formula; space group; case; method; remark; calculated Eg^dir [eV]; expt.
hexagonal CdTe; P6_3mc, #186; -; HSE03; -; 1.447; CdTe (wurtzite, P63mc): band gap = 1.53 eV (nanostructure, micro-photoluminescence)
In2S3; R-3c, #167; (0001) surface, 8.7 Å thin film; PW91; -; 1.873; bulk In2S3 (β, I41/amd): smallest direct gap = 2.03 eV (300 K, optical)
ordered Sc0.5Al0.5N; -; (11-20)-oriented slab, slab thickness ca. 8 Å, Miller indices {110} in the underlying cubic lattice, In substitution at the outermost Al positions; LAK; -; 0.746; -
TlF-II; -; nanosheet, N = 2 layers; HSE06@PBE; -; 4.224; -
MgZnTe2; P3m1; (11-20) surface, 8.8 Å film; DFT-PBEsol; -; 2.241; -
KSbS2; C2/c, #15; (001) surface, 5.8 Å thin film; DFT-PBEsol; -; 1.276; bulk KSbS2 (C2/c): band gap = 1.67 eV (polycrystal, 300 K, database entry flagged as not calculated)
4H-PbI2; -; nanosheet, thickness 1 layer; RPBE+D3; -; 3.017; PbI2 (P63mc): optical gap = 2.58 eV (nanostructure, 3 layers, 3 nm, 4 K, exciton photoluminescence peak wavelength)
Sb2SeTe2; R3m; -; HSE03; doubtful: the gap is so narrow that the bands may be crossed or inverted; 0.141; Sb2SeTe2 (R-3m): band gap = 0.34 eV (296 K, optical transmission)
monoclinic InSe; -; nanosheet, N = 2 layers; DFT (LDA); -; 1.701; bulk InSe (rhombohedral, R3m): smallest direct gap = 1.35 eV
layered hexagonal AlN; -; (10-10) surface, 5.7 Å thin film; HSE06@PBE; -; 2.870; AlN (F-43m): smallest direct gap = 5.93 eV (film, spectroscopic ellipsometry)
Ge4H; -; nanosheet, bromine replacing the outermost hydrogen; DFT-HSE06; -; 0.674; -
β-GaN; -; (110) surface, 9.7 Å thin film; HSE06@PBE; -; 2.632; bulk GaN (zincblende, F-43m): band gap = 3.3 eV (0 K)
Sc3In2N5; -; (100) film, about 9 Å thick ({211} on the underlying cubic axes), with Ga for the outermost Sc; DFT-PBE; doubtful: the gap is so narrow that the bands may be crossed or inverted; 0.078; -
BaSnF4; P4/nmm, #129; -; rev-vdW-DF2; -; 3.623; -
WSTe; P-3m1, #164; nanosheet, N = 3 layers; GLLB-SC; -; 1.688; -
Janus SnSSe; P3m1, #156; nanosheet, N = 5 layers; r²SCAN+rVV10; -; 0.942; -
ordered In0.5Ga0.5Se0.5Te0.5; Cm, #8; nanosheet, thickness 1 layer; HSE06@PBE; -; 1.964; -
Cd3ZnSSe3; Cm; -; DFT-HSE06; -; 1.744; -
hexagonal ZnSe; -; (10-10) surface, 10.5 Å thin film; HSE06@PBE; -; 2.693; bulk ZnSe (wurtzite, P63mc): band gap = 2.79 eV (300 K, direct, light polarized normal to c, photoconductivity)
ZrO2; -; (001)-oriented slab, roughly 14 angstroms thick; DFT-PBE; -; 3.224; -
tetragonal Sr2MgWO6; -; (100) surface, 5.5 Å thin film; HSE06@PBE; -; 4.639; bulk Sr2MgWO6 (I4/m): optical gap = 3.6 eV (onset of absorption, approximate)
MgZnSe2; R-3m; (10-10) surface, 4.4 Å film; PBEsol+D3(BJ); doubtful: the gap is so narrow that the bands may be crossed or inverted; 0.064; -
GaAl2As3; Imm2, #44; (010) surface, 18.3 Å thin film; DFT (LDA); -; 1.327; -
WTeO6; R-3; (10-10) surface, 7.3 Å film; HSEsol; -; 2.437; -
ordered W0.5Mo0.5O2; Cm, #8; -; HSEsol; -; 2.171; -
ordered CdSe0.5Te0.5; P3m1, #156; (11-20) surface, 6.7 Å thin film; PBE0@PBE; -; 3.143; -
Bi2O2Se; I4/mmm, #139; (101) surface, 11.2 Å thin film; HSE06@PBE; -; 2.204; -
B3AlP2As2; Cm, #8; (010) surface, 8.5 Å thin film; DFT-PBEsol; -; 0.436; -
NiAs-type MgTe; P63/mmc; -; MS2; -; 2.450; MgTe (zincblende, F-43m): band gap = 3.4 eV (direct, low temperature)
GaAl2P3; P3m1, #156; (11-20) surface, 3.9 Å thin film; optB88-vdW; -; 2.331; -
β-PtI2; -; (001) surface, 10.0 Å thin film; HSE06@PBE; -; 1.301; -
TiO2; Pnma, #62; (010) surface, 9.4 Å thin film; LAK; -; 3.577; bulk TiO2 (anatase, I41/amd): smallest direct gap = 3.5 eV